* Pd2AgSn (P-6m2): PET-OMat-S (machine-learned potential) (remark: without LO-TO splitting) highest phonon wavenumber at q = 0 (without LO–TO splitting) 184 1/cm
* TaW<sub>2</sub>Mo (F-43m): PET-OMAD-S (machine-learned potential) (remark: without LO-TO splitting) highest phonon wavenumber at q = 0 (without LO–TO splitting) 222 1/cm
* pyrite-type PdSb<sub>2</sub>: DFT-PBEsol (remark: without LO-TO splitting) highest phonon wavenumber at q = 0 (without LO–TO splitting) 197 1/cm
* BaGaSnH (P3m1), fixed SrGaSnH cell: MACE-MPA-0 (machine-learned potential) (remark: without LO-TO splitting) highest phonon wavenumber at q = 0 (without LO–TO splitting) 1144 1/cm
* NiAs-type PtSn (P63/mmc), at 6 GPa: optB88-vdW (remark: without LO-TO splitting) highest phonon wavenumber at q = 0 (without LO–TO splitting) 187 1/cm
* HfNbC<sub>2</sub> (R-3m): MACE-MPA-0 (machine-learned potential) (remark: without LO-TO splitting) highest phonon wavenumber at q = 0 (without LO–TO splitting) 677 1/cm
* CaCd2As2 (P-3m1): DFT-PBEsol (remark: without LO-TO splitting) highest phonon wavenumber at q = 0 (without LO–TO splitting) 186 1/cm
* YBi2O4F (P4/mmm): DFT-PBEsol (remark: without LO-TO splitting) highest phonon wavenumber at q = 0 (without LO–TO splitting) 548 1/cm
* TiNbC (P3m1): DFT-PBEsol (remark: without LO-TO splitting) highest phonon wavenumber at q = 0 (without LO–TO splitting) 633 1/cm
* fluorite-type LuH<sub>2</sub> (Fm-3m), +2.25% equibiaxial strain in (001), other strain components zero: DFT-r2SCAN (remark: without LO-TO splitting) highest phonon wavenumber at q = 0 (without LO–TO splitting) 1177 1/cm [experiment: unstrained LuH2 (Fm-3m): highest zone-centre phonon 1200 cm⁻¹ (powder, Raman spectroscopy)]
* InGaNAs (P3m1): DFT-PBEsol (remark: without LO-TO splitting) highest phonon wavenumber at q = 0 (without LO–TO splitting) 474 1/cm
* Ti<sub>3</sub>CdC (Pm-3m): DFT-PBEsol (remark: without LO-TO splitting) highest phonon wavenumber at q = 0 (without LO–TO splitting) 673 1/cm
* NaTlO<sub>2</sub> (R-3m): DFT-PBEsol (remark: without LO-TO splitting) highest phonon wavenumber at q = 0 (without LO–TO splitting) 421 1/cm
* ordered Ga<sub>0.25</sub>Al<sub>0.75</sub>As (P-4m2): DFT-PBEsol (remark: without LO-TO splitting) highest phonon wavenumber at q = 0 (without LO–TO splitting) 385 1/cm
* Cd<sub>2</sub>ZnSe<sub>3</sub> (I-4m2): DFT-PBEsol (remark: without LO-TO splitting) highest phonon wavenumber at q = 0 (without LO–TO splitting) 205 1/cm
* L10 TiAl: MACE-MPA-0 (machine-learned potential) (remark: without LO-TO splitting) highest phonon wavenumber at q = 0 (without LO–TO splitting) 273 1/cm